Simulation summary

rev-vdW-DF2 predicts that NiPdGe (P4/nmm) ((110) plane strained biaxially by -1.5%) has a calculated VBM–CBM gap of 0.0 eV.

SOGGA predicts that PdCuAs (F-43m) has a calculated VBM–CBM gap of 0.0 eV.

rev-vdW-DF2 predicts that SrCaIr2Si2 (P4mm) has a calculated VBM–CBM gap of 0.0 eV.

DFT (r2SCAN) gives Zn₂CdSSe₂ (Cm) a calculated VBM–CBM gap of 1.6 eV.

revPBE0 predicts that SnZrBa₂O₆ (I4/m) has a calculated VBM–CBM gap of 6.7 eV. Measurements on BaZr0.5Sn0.5O3 (alloy, Pm-3m) find a band gap of 4.2 eV (UV-vis diffuse reflectance at room temperature).

PBEsol+D3 predicts that SnMg₂ (P6₃/mmc) (cell parameters taken from Mg₂Ga) has a calculated VBM–CBM gap of 0.0 eV. In the lab, unstrained SnMg2 (C1, Fm-3m) shows a band gap of 0.33 eV.

hybrid DFT (HSE06) predicts that Al₄GeO₈ (C2/m) ([100] axis strained uniaxially by -1%) has a calculated VBM–CBM gap of 6.0 eV.

LC-ωPBE predicts that InLuS₂ (P6₃/mmc) (cell parameters taken from ScInS₂) has a calculated VBM–CBM gap of 4.8 eV.

PBE0 predicts that Mg4STe3 (Cm) (+2% biaxial strain in the (001) plane) has a calculated VBM–CBM gap of 3.2 eV.

HLE16 gives TlRbS₅ (Cm) a calculated VBM–CBM gap of 2.0 eV.

SOGGA11-X gives PdSrF₆ (R-3m) a calculated VBM–CBM gap of 6.8 eV.

BEEF-vdW predicts that CdMg₃O₄ (P-6m2) has a calculated VBM–CBM gap of 1.8 eV.

r2SCAN+SOC gives Ru₂NbZr (P4/mmm) a calculated VBM–CBM gap of 0.0 eV.

hybrid DFT (HSE06) predicts that CdSr₂Sb₂ (Cmc2₁) has a calculated VBM–CBM gap of 1.2 eV.

HISS+SOC predicts that Pd₃NiLa₂As₄ (C222) has a calculated VBM–CBM gap of 0.0 eV.

rVV10 gives CdI2-type SnSe₂ (at p = 2 GPa) a calculated VBM–CBM gap of 0.0 eV. In experiments on SnSe2 (P-3m1) at ambient pressure, the band gap is 1.03 eV.

HISS gives AlInCu₂S₄ (I-42m) (-4.5% [001] uniaxial strain, lateral dimensions fixed) a calculated VBM–CBM gap of 2.5 eV.

HSE12s predicts that delta-SnAu has a calculated VBM–CBM gap of 0.0 eV. As measured, it has a band gap of 0 eV (B8_1, a metal, no gap).

DFT (r2SCAN) gives In4GaAs3Sb2 (R3m) (+0.5% biaxial strain in the (11-20) plane) a calculated VBM–CBM gap of 0.0 eV.

hybrid DFT (HSE06) gives NiSrSi₂ (R3m) a calculated VBM–CBM gap of 0.0 eV.

WC predicts that α-AgGaO2 (R-3m) (+4.5% shear strain between [1-100] and [11-20]) has a calculated VBM–CBM gap of 0.5 eV. When unstrained AgGaO2 (α, delafossite, R-3m) is measured, the band gap is 2.38 eV.

LAK gives Zn₂LaBaSi₂ (P-3m1) a calculated VBM–CBM gap of 0.0 eV.

hybrid DFT (HSE06) gives Hf₅S (C2/m) a calculated VBM–CBM gap of 0.0 eV.

HSEsol gives Y₅B (R-3m) a calculated VBM–CBM gap of 0.0 eV.

r2SCAN+SOC gives MoNiF₆ (R-3) a calculated VBM–CBM gap of 0.5 eV.

GLLB-SC predicts that Ga₂Al₃Sb₂As₃ (Cm) ((001) plane strained biaxially by +1%) has a calculated VBM–CBM gap of 1.5 eV.

optPBE-vdW gives Ga₆NP₂As₃ (P3m1) a calculated VBM–CBM gap of 0.0 eV.

vdW-DF2 predicts that CsRbLi2S2 (P4mm) has a calculated VBM–CBM gap of 2.3 eV.

hybrid DFT (HSE06) gives InAl₄P₃Se₃ (Pmm2) a calculated VBM–CBM gap of 1.9 eV.

hybrid DFT (HSE06) predicts that TlScLi₂S₂Se₂ (P1) ([010] axis strained uniaxially by -2.25%) has a calculated VBM–CBM gap of 2.5 eV.

hybrid DFT (HSE06) predicts that InAcSe₂ (R-3m) has a calculated VBM–CBM gap of 1.9 eV.

hybrid DFT (HSE06) gives ZnRh₂Cd (Fm-3m) a calculated VBM–CBM gap of 0.0 eV.